Calculated properties

LiAu₂ in P-3m1 (biaxially strained by +2.4% in the (0001) plane) was studied in DFT-PBEsol, where its mean atomic volume equals 16 Å3/atom.
orthorhombic BaBr₂ was studied in DFT-PBEsol, where its lowest ω_opt(Γ) (< 0 if imaginary) equals 28.14 1/cm, its ε_∞ (isotropic average) equals 3.856 and its orientationally averaged refractive index in the long-wavelength limit equals 1.964. In experiments on it, the refractive index is 1.75 (orthorhombic, at 589 nm).
Within DFT-PBEsol, HfZr₃C₄ in P4/mmm (+1% biaxial strain parallel to (001), zero out-of-plane strain) is found to have a DOS near E_F (about ±0.2 eV) of 0.150 states/eV per atom, a strain energy per atom of 4.588 meV/atom and an average in-plane normal stress (+ tensile, − compressive) of 5.785 GPa.
Within DFT (LDA), PtNi₂ in I4/mmm ([110] axis strained uniaxially by +1.6%) is found to have a DOS near E_F (about ±0.2 eV) of 1.720 states/eV per atom, a Fermi velocity averaged over the Fermi surface of 2.680 10⁵ m/s, an electron spin polarization in an energy window around E_F of -65.95 % and a largest on-site spin moment of 0.703 μ_B.
TlSe-type TlInSe₂ was studied in DFT-r2SCAN, where its unit cell dimension a equals 8.178 Å, its cell parameter along the c axis equals 6.902 Å, its ρ equals 6.866 g/cc and its mean NN distance equals 2.830 Å. Measurements on it find a = 8.064, c = 6.833 Å (diffraction) and a density of 7.18 g/cm³ (tetragonal, single crystal, 293 K).
MgLi₂SiS₄ in Pmn2₁ was studied in PBE0, where its calculated minimum direct energy gap equals 5.234 eV.
Within DFT-PBE, W₂MoCrN₄ in Cm (remark: doubtful) is found to have a unit cell dimension a of 12.24 Å, a unit cell dimension b of 2.831 Å, a cell parameter along the c axis of 4.910 Å, a ρ of 12.17 g/cc, a mean NN distance of 2.109 Å and a conventional unit cell angle β of 113.5 deg.
Y4PTe3 in Pm-3m was studied in DFT (LDA) (remark: doubtful), where its DOS near E_F (about ±0.2 eV) equals 0.520 states/eV per atom.
zinc-blende CdTe in F-43m (+0.5% uniaxial strain along [111]) was studied in r²SCAN+SOC, where its mean atomic volume equals 35 Å3/atom. In the lab, unstrained CdTe (F-43m) shows a volume of 34.01 Å³/atom (diffraction).
t-Te ([11-20] axis strained uniaxially by +0.75%) was studied in PBE+D3(BJ) (remark: without LO-TO splitting), where its top zone-centre optical mode equals 126 1/cm. When unstrained Te (P3221) is measured, the highest zone-centre phonon is 141 cm⁻¹ (Raman at room temperature).
MgZnGa₄O₈ in F-43m was studied in PBEsol+D3(BJ), where its calculated minimum direct energy gap equals 2.976 eV. Measurements on MgZnGa4O8 (alloy, Fd-3m) find a band gap of 4.75 eV (optical absorption).
Within DFT-PBE, AgHgAsS3 in Cc is found to have a unit cell dimension a of 6.794 Å, a unit cell dimension b of 11.49 Å, a cell parameter along the c axis of 7.908 Å, a ρ of 5.627 g/cc, a mean NN distance of 2.372 Å and a conventional unit cell angle β of 113.6 deg. When it is measured, a = 6.643, c = 7.732 Å (X-ray diffraction, on the paper's own axes) and the density is 6.11 g/cm³ (laffittite).